Computed values

| compound | symmetry | case | theory | remark | result | measured |
|---|---|---|---|---|---|---|
| Mg$_2$Ga$_4$Sn | I4/mmm | - | r2SCAN, for the best-conducting or the mean polarisation | - | lowest plasmon energy for the electric field along the most conductive direction or averaged over directions 13.55 eV | - |
| YIn$_4$O$_6$ | I4/mmm | - | r2SCAN meta-GGA | - | D$_{calc}$ 5.77 g/cm3; energy above the convex hull of competing phases 193 meV per atom; cohesive energy 4.75 eV per atom; N(E$_F$) 0.31 per eV per atom | - |
| Cd$_2$InAsS$_2$ | Pmn2$_1$ | - | HSE06 hybrid DFT | - | formation enthalpy -0.6 eV per atom | - |
| AgTaTeO$_6$ | Pna2$_1$ | - | r2SCAN meta-GGA | - | total magnetic moment per atom 0.0 μ_B/atom | - |
| P | Cmc2$_1$ | - | HSEsol | - | theoretical E$_{gap}$ 2.2 eV | P (black phosphorus (orthorhombic), Cmce): band gap = 0.33 eV (4.4 K, scanning tunneling spectroscopy) |
| Zr3O | R-3c | - | r2SCAN meta-GGA | - | electrical resistivity due to phonon scattering at 300 K in the direction of highest conductivity (r²SCAN plus any spin-orbit coupling correction) 35.84 micro-ohm cm | - |
| NaAlSn$_5$ | P2$_1$ | - | r2SCAN+rVV10 | - | lattice contribution to the thermal conductivity at 300 K, maximized over direction (Boltzmann equation, r2SCAN functional) 1.44 W m⁻¹ K⁻¹ | - |
| (110) K$_6$Mg$_3$As$_4$S$_{12}$ surface | I-43d | - | r2SCAN meta-GGA | perhaps lowered by a distortion | surface energy per unit area 0.4 J m⁻² | - |
| WO3 | P21/c | (011) surface | r2SCAN meta-GGA | - | surface energy per unit area 0.5 J m⁻² | - |
| (011) Hg$_2$VO$_3$ surface | P-1 | - | r2SCAN meta-GGA | - | surface energy per unit area 0.4 J m⁻² | - |
| Zr3BeB5 | P-6m2 | (11-26) surface | r2SCAN meta-GGA | - | surface energy per unit area 2.9 J m⁻² | - |
| Li$_2$La$_2$PdPt$_3$O$_8$ | Pmm2 | - | HSE06 hybrid DFT | - | theoretical direct band gap 1.32 eV | - |